Relaxed structures from a DFT study of γ-InSe (R3m) with Zn on 2% of the In sites (3.4×10²⁰ cm⁻³); bulk layered crystal, periodic array of neutral dopants, site beside 3 Se and 1 In (in its layer's lower half, along z), at the undoped r2SCAN+rVV10 lattice

They can include metastable forms, forms that only their symmetry keeps from distorting, and reference structures, such as a clean host or a free molecule. Many lattices were held, and may come from another functional.

A doped cell (49 In, 50 Se and 1 Zn atoms), relaxed in r2SCAN+rVV10 on the undoped crystal's lattice:
100
Lattice="-10.048 -5.8012 8.4174 -10.048 5.8012 -8.4174 0 -11.6024 -8.4174" pbc="T T T"
In -10.048 -5.801 -14.37
Se -12.002 -6.929 -12.868
Se -8.094 -6.929 -12.868
Se -10.048 -3.545 -12.868
Se -16.077 -9.282 -9.706
Se -12.059 -9.28 -9.709
Se -8.037 -9.28 -9.709
Se -4.019 -9.282 -9.706
Se -14.066 -5.803 -9.709
Se -10.048 -5.801 -9.711
Se -6.03 -5.803 -9.709
Se -12.055 -2.32 -9.709
Se -8.041 -2.32 -9.709
Se -10.048 1.16 -9.706
In -14.073 -8.125 -8.442
In -10.048 -8.122 -8.446
In -6.023 -8.125 -8.442
In -12.058 -4.641 -8.446
In -8.038 -4.641 -8.446
In -10.048 -1.153 -8.442
In -16.089 -11.61 -5.655
In -12.061 -11.605 -5.653
In -8.035 -11.605 -5.653
In -4.007 -11.61 -5.655
In -18.099 -8.129 -5.655
In -14.072 -8.125 -5.653
In -10.048 -8.124 -5.656
In -6.024 -8.125 -5.653
In -1.997 -8.129 -5.655
In -16.08 -4.642 -5.653
In -12.059 -4.64 -5.656
In -8.036 -4.64 -5.656
In -4.015 -4.642 -5.653
In -14.068 -1.156 -5.653
In -10.048 -1.154 -5.653
In -6.028 -1.156 -5.653
In -12.058 2.335 -5.655
In -8.038 2.335 -5.655
Se -14.068 -12.761 -4.384
Se -10.048 -12.76 -4.383
Se -6.028 -12.761 -4.384
Se -16.077 -9.282 -4.389
Se -12.057 -9.282 -4.388
Se -8.039 -9.282 -4.388
Se -4.019 -9.282 -4.389
Se -18.086 -5.803 -4.384
Se -14.067 -5.8 -4.388
Se -10.048 -5.801 -4.39
Se -6.029 -5.8 -4.388
Se -2.01 -5.803 -4.384
Se -16.075 -2.322 -4.383
Se -12.058 -2.321 -4.388
Se -8.038 -2.321 -4.388
Se -4.021 -2.322 -4.383
Se -14.065 1.161 -4.384
Se -10.048 1.161 -4.389
Se -6.03 1.161 -4.384
Se -12.054 -11.613 -1.286
Se -8.042 -11.613 -1.286
Se -14.066 -8.121 -1.283
Se -10.048 -8.121 -1.282
Se -6.03 -8.121 -1.283
Se -16.084 -4.632 -1.286
Se -12.057 -4.641 -1.282
Se -8.039 -4.641 -1.282
Se -4.012 -4.632 -1.286
Se -14.078 -1.158 -1.286
Se -10.048 -1.162 -1.283
Se -6.017 -1.158 -1.286
Se -10.048 -15.162 -1.233
Se -18.155 -1.121 -1.233
Se -1.941 -1.121 -1.233
In -12.032 -13.954 -0.027
In -8.064 -13.954 -0.027
In -14.062 -10.45 -0.026
In -10.048 -10.45 -0.021
In -6.034 -10.45 -0.026
In -16.081 -6.953 -0.026
In -12.058 -6.961 -0.013
In -8.038 -6.961 -0.013
In -4.015 -6.953 -0.026
In -14.074 -3.477 -0.021
In -10.048 -3.481 -0.013
In -6.022 -3.477 -0.021
In -18.101 -3.443 -0.027
In -1.995 -3.443 -0.027
In -16.116 -0.006 -0.027
In -12.067 0 -0.026
In -8.029 0 -0.026
In -3.98 -0.006 -0.027
In -10.048 -10.443 2.77
In -12.056 -6.96 2.779
In -8.04 -6.96 2.779
In -14.068 -3.48 2.77
In -10.048 -3.483 2.779
In -6.028 -3.48 2.77
Se -10.048 -8.123 4.047
Se -12.059 -4.64 4.047
Se -8.037 -4.64 4.047
Zn -10.048 -5.801 8.239

A doped cell (49 In, 50 Se and 1 Zn atoms), relaxed in r2SCAN+rVV10 on the undoped crystal's lattice:
100
Lattice="-10.048 -5.8012 8.4174 -10.048 5.8012 -8.4174 0 -11.6024 -8.4174" pbc="T T T"
In -10.055 -5.805 -14.078
Se -12.057 -6.961 -12.811
Se -8.039 -6.96 -12.809
Se -10.047 -3.482 -12.809
Se -16.077 -9.282 -9.718
Se -12.058 -9.282 -9.714
Se -8.037 -9.284 -9.711
Se -4.02 -9.284 -9.711
Se -14.068 -5.802 -9.714
Se -10.047 -5.801 -9.707
Se -6.029 -5.8 -9.706
Se -12.059 -2.318 -9.711
Se -8.037 -2.321 -9.706
Se -10.05 1.16 -9.711
In -14.068 -8.122 -8.452
In -10.046 -8.126 -8.445
In -6.029 -8.126 -8.443
In -12.061 -4.637 -8.445
In -8.039 -4.641 -8.44
In -10.052 -1.158 -8.443
In -16.077 -11.606 -5.661
In -12.051 -11.606 -5.66
In -8.013 -11.631 -5.652
In -4.044 -11.631 -5.652
In -18.09 -8.12 -5.661
In -14.064 -8.12 -5.661
In -10.04 -8.128 -5.653
In -6.029 -8.13 -5.651
In -2.017 -8.128 -5.653
In -16.077 -4.633 -5.66
In -12.059 -4.631 -5.653
In -10.055 -1.156 -5.651
In -14.079 -1.124 -5.652
In -12.095 2.313 -5.652
In -8.047 2.317 -5.653
In -8.037 -4.64 -5.648
In -4.021 -4.64 -5.648
In -6.029 -1.162 -5.648
Se -6.029 -12.846 -4.452
Se -14.14 1.202 -4.452
Se -14.067 -12.761 -4.392
Se -10.049 -12.762 -4.393
Se -16.077 -9.282 -4.398
Se -12.059 -9.283 -4.392
Se -8.035 -9.292 -4.391
Se -4.022 -9.292 -4.391
Se -18.085 -5.802 -4.392
Se -14.068 -5.802 -4.392
Se -10.048 -5.801 -4.389
Se -6.029 -5.804 -4.385
Se -2.01 -5.801 -4.389
Se -16.077 -2.322 -4.393
Se -12.065 -2.313 -4.391
Se -8.041 -2.319 -4.385
Se -4.017 -2.319 -4.385
Se -10.058 1.163 -4.391
Se -6.029 1.16 -4.389
Se -10.047 -15.083 -1.297
Se -12.058 -11.602 -1.29
Se -8.038 -11.603 -1.297
Se -14.068 -8.122 -1.289
Se -10.046 -8.12 -1.294
Se -6.029 -8.12 -1.294
Se -16.077 -4.642 -1.29
Se -12.055 -4.641 -1.294
Se -18.086 -1.16 -1.297
Se -14.067 -1.16 -1.297
Se -10.046 -1.161 -1.294
Se -2.011 -1.161 -1.294
Se -7.988 -4.612 -1.235
Se -4.069 -4.612 -1.235
Se -6.029 -1.218 -1.235
In -12.059 -13.927 -0.028
In -8.037 -13.924 -0.034
In -14.067 -10.442 -0.023
In -10.045 -10.438 -0.028
In -6.029 -10.436 -0.033
In -16.077 -6.961 -0.023
In -12.053 -6.959 -0.025
In -8.036 -6.948 -0.025
In -4.021 -6.948 -0.025
In -18.091 -3.48 -0.028
In -14.062 -3.48 -0.028
In -10.035 -3.486 -0.025
In -2.022 -3.486 -0.025
In -16.077 0.001 -0.034
In -12.053 -0.003 -0.033
In -8.028 -0.009 -0.025
In -4.03 -0.009 -0.025
In -6.029 -3.481 0.254
In -10.047 -10.432 2.764
In -12.051 -6.957 2.766
In -8.026 -6.925 2.765
In -14.058 -3.484 2.764
In -10.011 -3.488 2.765
Zn -6.029 -3.481 2.892
Se -10.041 -8.114 4.026
Se -12.047 -4.638 4.026
Se -7.966 -4.599 3.965
In -10.053 -5.804 8.385
